Calculations on ordered SnNi2Se0.5S2.5 (Cm) with r2SCAN yield a volume of 17.4 Å³/atom.
Calculations on ordered FePd6Zn0.5Hg0.5 (I4/mmm) with PBEsol yield a volume of 14.5 Å³/atom.
Calculations on Al3B2P4As (Cm) with r²SCAN+D3(BJ) yield a volume of 16.8 Å³/atom.
With PBEsol, we obtain for Ga2AlCu2Sc (Cccm) a volume of 15.2 Å³/atom.
With PET-OMat-S (machine-learned potential), we obtain for Au2Ag2GeSb3 (P4/mmm) a volume of 23.2 Å³/atom.
Calculations on Ag8Ge (C2/m) with PBEsol yield a volume of 16.7 Å³/atom.
Calculations on NiCoMn2 (C2/m) with HSE06 yield a volume of 10.1 Å³/atom.
Calculations on ordered Sn0.25Si0.75 (Cm) with HSE06 yield a volume of 25.3 Å³/atom.
With r2SCAN, we obtain for GeSiCSn (Pmm2) a volume of 18.4 Å³/atom.
With MACE-MPA-0 (machine-learned potential), we obtain for Ba2CuO3 (Immm) a volume of 17.5 Å³/atom.
Calculations on ordered SrHf0.5Zr0.5O3 (I4/m) with r2SCAN yield a volume of 13.8 Å³/atom.
Calculations on ordered ZnSe0.5Te0.5 (I-42d) with r2SCAN yield a volume of 25.5 Å³/atom.
With MACE-MPA-0+D3(BJ) (machine-learned potential), we obtain for perovskite GaYO3 a volume of 11.2 Å³/atom.
Calculations on Cu4Y3SiGe3 (Imm2) with SevenNet-0 (machine-learned potential) yield a volume of 17.6 Å³/atom.
With r2SCAN, we obtain for Bi3Zn4K (R-3m) a volume of 28.5 Å³/atom.
Calculations on ordered BeGe0.5Si0.5P2 (I-4) with OFR2 yield a volume of 17.0 Å³/atom.
Calculations on Ga2LiCo3 (P4/mmm) with r²SCAN+rVV10 (remark: doubtful) yield a volume of 11.3 Å³/atom.
With r2SCAN, we obtain for InYZnGeN4 (C2) a volume of 14.0 Å³/atom.
Calculations on Hf2Zr4Pt3AuNi2Al6 (Cm) with PBEsol yield a volume of 16.9 Å³/atom.
With HSE06, we obtain for MgCa2O3 (Immm) a volume of 12.4 Å³/atom.
Calculations on SnCdZn5O8 (Immm) with SevenNet-l3i5 (machine-learned potential) yield a volume of 11.7 Å³/atom.
Calculations on PtPdNa2K2As4 (C2/m) with r2SCAN yield a volume of 24.5 Å³/atom.
As measured, UO3 (Pm-3m) has a volume of 18.06 Å³/atom (diffraction). With r2SCAN, we obtain for α-UO3 (P-3m1) a volume of 12.8 Å³/atom.
With r2SCAN, we obtain for AlAuSc (P-62c) a volume of 18.4 Å³/atom.
With HSE06, we obtain for Sn2Pb3Se2Te3 (R3m) a volume of 31.5 Å³/atom.
With HSE12s, we obtain for LaAl (Cmcm) a volume of 26.8 Å³/atom.
With PET-OMat-S (machine-learned potential), we obtain for Ni5Co5Fe2 (C2/m) a volume of 11.0 Å³/atom.
With r2SCAN, we obtain for Cu8Cr (I4/mmm) a volume of 11.9 Å³/atom.
With r2SCAN, we obtain for ordered RbPt2Se1.5S1.5 (P1) a volume of 25.7 Å³/atom.
Calculations on TlSe-type In0.5Ga0.5Se (I4/mcm) with r2SCAN yield a volume of 25.8 Å³/atom.
Calculations on Ag2CsBr3 (Cmcm) with PBEsol yield a volume of 33.0 Å³/atom.
With PET-OMat-S+D3(BJ) (machine-learned potential), we obtain for ordered Mg0.5Zn0.125Cd0.375Te (C2) a volume of 33.0 Å³/atom.